{"compound": "rhombohedral CdI₂", "space_group": "R3m", "system": "2D form, 2 ML", "method": "r²SCAN+rVV10", "m_e* [m_e]": 0.45}
{"compound": "hexagonal NaNbSe₂", "space_group": "P6₃/mmc", "experiment": "volume = 20.10 Å³/atom (diffraction)", "method": "PET-OMAD-S+D3(BJ) (machine-learned potential)", "atomic volume [Å^3/atom]": 19}
{"compound": "orthorhombic ordered Sn₀.₅Ge₀.₅Se", "space_group": "Pmc2₁", "system": "2D form, 1 monolayer", "method": "LDA", "remark": "doubtful", "ionization potential [eV]": 5.0}
{"compound": "orthorhombic PtNiSi₂", "space_group": "Pmc2₁", "system": "(010) facet, slab thickness = 11.6 Å", "method": "GGA-PBE", "mean density of states in a window of roughly ±0.2 eV centred on E_F [states/eV per atom]": 0.488}
{"compound": "rhombohedral Bi₂Te₃", "space_group": "R3̄m", "experiment": "a = 4.35 Å", "method": "PBE+D3(BJ)", "unit-cell edge length a [Å]": 4.386, "c lattice constant [Å]": 30.29}
{"compound": "tetragonal HfO₂", "experiment": "HfO2 (monoclinic, P21/c): band gap = 5.7 eV", "method": "LDA", "calculated bandgap energy [eV]": 4.5}
{"compound": "InGa2As2Sb", "space_group": "P3m1", "system": "(11-20) surface, 8.5 Å film", "method": "LDA", "remark": "doubtful: it includes the strain energy of another functional's geometry", "surface formation energy [J/m2]": 0.5}
{"compound": "orthorhombic Ni₂Ge", "method": "GGA-PBEsol", "mean density of states in a window of roughly ±0.4 eV centred on E_F [states/eV per atom]": 0.495}
{"compound": "bcc Fe", "space_group": "Im3̄m", "system": "nickel at a substitutional site (Ni_Fe), 3.12% Ni-doped", "method": "GGA-PBE", "mean density of states in a window of roughly ±0.4 eV centred on E_F [states/eV per atom]": 0.945, "spin polarization near the Fermi level [%]": 16.52, "total magnetization of the cell [μ_B]": 71.44, "maximum local spin moment [μ_B]": 2.351}
{"compound": "rhombohedral GeSi₂N₄", "space_group": "R3m", "method": "GGA-PBE", "formation enthalpy [eV atom⁻¹]": -0.6}
{"compound": "zinc-blende ZnS", "experiment": "bulk modulus = 77.1 GPa", "method": "PET-OMAD-S+D3(BJ) (machine-learned potential)", "incompressibility [GPa]": 81}
{"compound": "monoclinic TiNb₂N₃", "space_group": "P2₁/m", "system": "titanium-site hafnium (Hf_Ti), 1-in-4 replacement", "method": "GGA-PBEsol", "energy of substitution [eV]": 0.1}
{"compound": "Rb2O", "space_group": "R-3m", "system": "(10-11) surface, 18.2 Å film", "method": "HSE06@PBE", "calculated bandgap energy [eV]": 1.6}
{"compound": "Pb3ZrTi2O9", "space_group": "Pmm2", "system": "neutral O vacancy (site 6 of 6), 30-atom cell", "method": "GGA-PBE", "mean outward NN displacement Δr around the defect [Å]": 0.414, "maximum change in position of a host atom [Å]": 0.599}
{"compound": "orthorhombic SrPb", "space_group": "Cmcm", "system": "(010) facet, slab thickness = 6.1 Å", "method": "GGA-PBEsol", "mean density of states in a window of roughly ±0.2 eV centred on E_F [states/eV per atom]": 0.430}
{"compound": "CuPt-ordered InP₀.₅As₀.₅", "system": "(112̄0) facet, slab thickness = 4.2 Å", "method": "HSE", "calculated bandgap energy [eV]": 2.3}
{"compound": "cubic Ti₂C", "system": "(001) facet, slab thickness = 4.3 Å", "method": "GGA-PBEsol", "⟨d_NN⟩ [Å]": 2.079, "distance between the top and bottom atomic planes of the slab [Å]": 2.309, "smallest interatomic separation [Å]": 2.070}
{"compound": "PdTa2S3TeSe2", "system": "sheet", "method": "GGA-PBE", "remark": "doubtful", "electron work function [eV]": 5.3}
{"compound": "rock-salt HfN", "space_group": "Fm-3m", "system": "(001) surface, 9.1 Å film", "experiment": "HfN (Fm-3m): work function = 3.7 eV", "method": "GGA-PBE", "electron work function [eV]": 2.3}
{"compound": "orthorhombic Al₅PAs₃Sb", "space_group": "Imm2", "system": "(010) facet, slab thickness = 8.2 Å", "method": "GGA-PBEsol", "EA [eV]": 4.3}
{"compound": "WMoO4", "space_group": "Cm", "system": "sheet, 1 layer", "method": "GGA-PBE", "calculated bandgap energy [eV]": 1.2}
{"compound": "Ta3N5", "space_group": "Cmcm", "method": "LDA", "calculated bandgap energy [eV]": 1.0}
{"compound": "MgO", "system": "(110) film, about 10 Å thick, with Zn for the outermost Mg", "method": "RPBE", "calculated bandgap energy [eV]": 1.2}
{"compound": "tetragonal ZrCuInBi", "space_group": "P4/nmm", "system": "(100) facet, slab thickness = 4.2 Å", "method": "GGA-PBE", "mean density of states in a window of roughly ±0.2 eV centred on E_F [states/eV per atom]": 0.539}